First-principles data

As measured, AgNbO3 (Pbcm) has a volume of 12.15 Å³/atom (292 K, diffraction). Within PBEsol, T-phase AgNbO$_{3}$ is found to have a volume per atom of 11.9 Å3/atom.
When BaSnO3 (Pm-3m) is measured, the bulk modulus is 146 GPa (cubic, ceramic). Within PBEsol, cubic BaSnO$_{3}$ in Pm$\bar{3}$m, #221 (starting from the P4mm structure) is found to have a bulk modulus of 149 GPa.
orthorhombic TiHf$_{2}$NbSi$_{4}$ (titanium hafnium niobium silicide) in Pmmm, #47 (+1.2% [010]/[001] shear strain) was studied in PBE, where its density of electronic states g(E) within roughly 0.2 eV on either side of the Fermi level equals 0.518 states/eV per atom.
SnMoS2Se2 in P3m1 was studied in PBE+D3(BJ), where its mass density equals 5.825 g/cc, its mean nearest-neighbor separation equals 2.553 Å, its a equals 3.432 Å, its unit cell dimension c equals 12.20 Å and its mean Sn-site bond distance (CN = 6) equals 2.629 Å.
Within PBE+D3(BJ), Sn3S5Se in Cm (+2.25% shear strain between [100] and [010]) (remark: doubtful) is found to have a hole effective mass (harmonic mean over directions) of 0.810 m0.
orthorhombic ordered InP$_{0.25}$As$_{0.5}$Sb$_{0.25}$ in Pmm2, #25 was studied in LDA, where its volume per atom equals 28.3 Å3/atom.
tetragonal ordered W$_{0.5}$Mo$_{0.5}$S$_{3}$ in P4mm, #99 was studied in PBEsol, where its enthalpy of formation equals -0.07 eV per atom.
Experimentally, Li2AgAl (F-43m) has a volume of 16.00 Å³/atom (diffraction). Li2AgAl in Fm-3m was studied in r2SCAN+rVV10, where its volume per atom equals 15.0 Å3/atom.